DFT results

With GGA-PBEsol, we obtain for SiO2 [Ia-3d] a volume of 17.4 A^3/atom. Experimentally, SiO2 (P3121) has a volume of 12.58 Å³/atom (diffraction).
Calculations on hexagonal LuHI₂ [P6₃/mmc, hexagonal] (under uniaxial strain of +0.8% in the [112̄0] direction) with ωB97X yield a calculated E_gap of 8.07 eV.
With HSE03, we obtain for cubic PdSi₂ [Fm3̄m, cubic] (remark: doubtful: it includes the strain energy of another functional's geometry) an energy difference ΔE with respect to the C2/m phase of -4.74 meV atom⁻¹.
Calculations on AlFeO3 [R-3c] with PBEsol+DMFT yield a long-time d-shell moment in the paramagnet (maximum over sites) of 4.706 Bohr magnetons and a maximum instantaneous local moment of a d shell of 4.733 Bohr magnetons.
With HLE16, we obtain for cubic xenon [Fm3̄m, cubic] an onset of the high-absorption region (α ≥ 10/μm) of 9.178 eV, a reflectivity at 589 nm of 2.562 %, a refractive index n (λ = 589 nm) of 1.381, an extinction coefficient at 589 nm of 0.000, a refractive index n (λ = 193 nm) of 1.493 and an extinction coefficient at 193 nm of 0.000. When Xe (solid, Fm-3m) is measured, the refractive index is 1.49 (at 488 nm, 60 K).
With TPSS, we obtain for rhombohedral BaSn [R3̄m, rhombohedral] (remark: doubtful: it includes the strain energy of another functional's geometry) a heat of formation of -0.39 eV per atom.
Calculations on Co2B3 [P63/mmc] with HSE03 yield a calculated E_gap of 0.00 eV.
With PET-OMAD-S (machine-learned potential), we obtain for BaGe6 [Cmcm] a volume of 23.5 A^3/atom. In experiments on it, the volume is 22.73 Å³/atom (293 K, diffraction).